Within DFT-PBEsol, BeSiSb2 (I-42d) (remark: doubtful) is found to have an ε_s of 14.1. Within DFT-PBEsol, rhombohedral Ti-Ru compound Ti4Ru (R-3m, #166) is found to have a density of states N(E) averaged over approximately E_F ± 0.4 eV of 1.063 states/eV per atom, a Voigt–Reuss–Hill shear modulus of 68.81 GPa, an isotropic Young's modulus in the Voigt–Reuss–Hill (VRH) scheme of 179.2 GPa, a second-order elastic constant C11 of 236.0 GPa, a second-order elastic constant C12 of 109.7 GPa and a second-order elastic constant C13 of 98.91 GPa. Within MACE-MPA-0 (machine-learned potential), rhombohedral TiHf2Nb3C3 (titanium hafnium niobium carbide) (R3, #146) (remark: doubtful: the cell is unstable against strain in DFT) is found to have a B_0 of 148 GPa. monoclinic ordered Mo0.25W0.75O3 (Pm, #6) (under biaxial strain of +1.6% in the (001) plane) was studied in optB86b-vdW, where its volume per atom equals 14.4 Å³/atom. MgWRh2 (P4/mmm) was studied in DFT-PBEsol, where its B_0 equals 180 GPa. Within DFT-PBEsol, orthorhombic NiP (nickel monophosphide) (Cmcm, #63) is found to have a volume per atom of 11.8 Å³/atom. Measurements on NiP (Pbca) find a volume of 12.72 Å³/atom (diffraction). orthorhombic Zr-Ta-Ru-In compound Zr2TaRu6In3 (Cmmm, #65) was studied in DFT-PBEsol (remark: without LO-TO splitting), where its highest optical phonon frequency at Γ equals 236 1/cm. trigonal Sn2TiS2Se4 (P-3m1, #164) (+3% biaxial (0001) strain at constant perpendicular cell length) was studied in rVV10, where its strain energy equals 17.29 meV atom⁻¹ and its mean biaxial stress (tension positive) equals 3.498 GPa. orthorhombic InGa3P2Bi2 (Amm2, #38) was studied in hybrid DFT (HSE06), where its elastic Debye temperature θ_D equals 249.8 K. Within hybrid DFT (HSE06), orthorhombic Lu2NiZnSi2 (lutetium nickel zinc silicide) (Pmm2, #25) is found to have a calculated band-gap energy of 0.00 eV. Within SevenNet-0+D3(BJ) (machine-learned potential), monoclinic yttrium(III) oxide (C2/m, #12) (+0.75% axial strain in the [100] direction) (remark: without LO-TO splitting) is found to have a highest optical phonon frequency at Γ of 593 1/cm. Experiment gives unstrained Y2O3 (Ia-3) a highest zone-centre phonon of 592 cm⁻¹ (powder, Raman). Within r2SCAN-L, monoclinic Sr4GeTeI2 (P2/m, #10) (-3% axial strain in the [100] direction) is found to have a strain energy of 4.873 meV atom⁻¹ and an axial stress under uniaxial loading (tensile positive) of -1.208 GPa. Within HISS, tetragonal ordered Ta1.5Nb0.5Cr (P4/mmm, #123) (fixed Ta3NbMo2 cell) is found to have a min. optical phonon freq. at Γ (imag. as negative) of -42.92 1/cm. monoclinic SnGe2Pb2 (Cm, #8) was studied in DFT (LDA), where its density of states N(E) averaged over approximately E_F ± 0.2 eV equals 0.107 states/eV per atom. Within PET-OMat-S (machine-learned potential), orthorhombic Ga2AlNP2 (Imm2, #44) is found to have a B_0 of 97 GPa. Within mBJ, rhombohedral Cs2PbSeSO8 (R3m, #160) is found to have a hole conductivity effective mass (directional harmonic mean) of 3.304 m₀. Within DFT (r2SCAN), tetragonal Cs2Ba2AsSb (P4mm, #99) (P = 1 GPa) (remark: without LO-TO splitting) is found to have a highest optical phonon frequency at Γ of 125 1/cm. Within r2SCAN+D3(BJ)-ATM, hexagonal Laves phase Be2V is found to have a volume per atom of 9.5 Å³/atom. Within hybrid DFT (HSE06), rhombohedral CdScSbTe (R3m, #160) is found to have a calculated smallest valence-to-conduction band gap at the same k-point of 2.229 eV. tetragonal Mg2Zn2SeTe3 (P-4m2, #115) was studied in DFT-PBEsol, where its min. optical phonon freq. at Γ (imag. as negative) equals 36.54 1/cm, its average high-frequency dielectric constant equals 6.868 and its mean long-wavelength refractive index equals 2.621. Within r2SCAN+D3(BJ), tetragonal Cu2MgCl4 (copper magnesium chloride) (P-42m, #111) is found to have an ε_s of 5.7. Within r2SCAN+SOC, orthorhombic NbZr2TiN4 (niobium zirconium titanium nitride) (Pmm2, #25) (fixed HfZr2TiN4 cell) is found to have a density of states N(E) averaged over approximately E_F ± 0.2 eV of 0.368 states/eV per atom. Within vdW-DF, rhombohedral Sc4SSe3Te2 (R3m, #160) is found to have a hole conductivity effective mass (directional harmonic mean) of 0.442 m₀. monoclinic In2AlGaS4 (indium aluminum gallium sulfide) (C2, #5) was studied in DFT-PBEsol, where its volume per atom equals 25.8 Å³/atom.